CsRb2AgF4 in Cmcm, orthorhombic / r²SCAN / number of electrons in occupied 2p states per F atom: 5.8 / barycentre of the filled part of the F 2p band referenced to the valence band edge Ev: -2.01 eV
Nb2SbO6 in C2/c, monoclinic / r²SCAN / magnetic moment: 0.11 μB/atom
Cs4Cl3F in Cmmm / r²SCAN+rVV10 / hole effective mass along c: 4.0 m_0 / hole effective mass along the a axis: 34 m_0 / hole effective mass along the b axis: 46 m_0
NiMn4O8 in C2/m / r²SCAN+U / mean atoms-in-molecules (AIM) basin volume for Ni: 8.1 Å3 / mean atoms-in-molecules (AIM) basin volume for Mn: 7.6 Å3 / mean atoms-in-molecules (AIM) basin volume for O: 12.9 Å3
Cs3AsCl6 in P2_1/c, monoclinic / r²SCAN+rVV10 / barycentre of the filled part of the Cl 3p band referenced to the valence band edge Ev: -1.78 eV
NiPt3Ge2 in Ibam, orthorhombic / r²SCAN / magnitude of the Ge quadrupole coupling constant: 34.6 MHz / maximum germanium nuclear quadrupole resonance (NQR) frequency: 5.69 MHz
VRh2Ir in Cmcm, orthorhombic / r²SCAN / N_3d(EF) of V in states/(eV·V atom): 0.39 / N_4d(EF) of Rh in states/(eV·Rh atom): 0.43 / N_5d(EF) of Ir in states/(eV·Ir atom): 0.45
C6H11Cl13N2Zn6 in C2, monoclinic / r²SCAN+rVV10 / volume: 16.7 Å3/atom; vs expt.: volume 17.30 Å³/atom (120 K, diffraction)
La2ScS3 in P-3m1, trigonal / r²SCAN / N_5d(EF) of La in states/(eV·La atom): 0.74 / N_4f(EF) of La in states/(eV·La atom): 0.20 / N_3d(EF) of Sc in states/(eV·Sc atom): 0.93 / N_3p(EF) of S in states/(eV·S atom): 0.063
NbPdAu in Pnma / r²SCAN / ε′(633 nm): -3.3 / absorptive part ε2 of the complex permittivity for 633 nm light: 24
FePt5 in P-62m, hexagonal / r²SCAN / saturation magnetisation μ_0M_s: 0.70 T / spin polarization ratio at the Fermi level: -39 %
BaAu4Ga in C2/m / r²SCAN / magnitude of the Ga quadrupole coupling constant: 24.3 MHz / maximum gallium nuclear quadrupole resonance (NQR) frequency: 12.3 MHz
NaTlCO3 in C2/m, monoclinic / r²SCAN shifted to the HSE06 gap / principal refractive index at 589 nm (45° from a): 1.77 / index of refraction for b-polarized light (589 nm): 2.02 / principal refractive index at 589 nm (axis inclined 15° to c): 2.15
Ti8C3N in P6_3mc, hexagonal / r²SCAN / ⟨q_Bader⟩(Ti): 1.08 e / ⟨q_Bader⟩(C): -2.19 e / ⟨q_Bader⟩(N): -2.06 e
Rb2PbThSe4 in P2/m, monoclinic / r²SCAN+rVV10 / elastic constant C11: 67.8 GPa / elastic constant C12: 21.0 GPa / elastic constant C13: 23.9 GPa / elastic constant C22: 70.4 GPa / elastic constant C23: 23.2 GPa / elastic constant C33: 54.4 GPa
barium cerium niobate (Ba2CeNbO6) in I4/m, tetragonal / r²SCAN+U / volume: 16.0 Å3/atom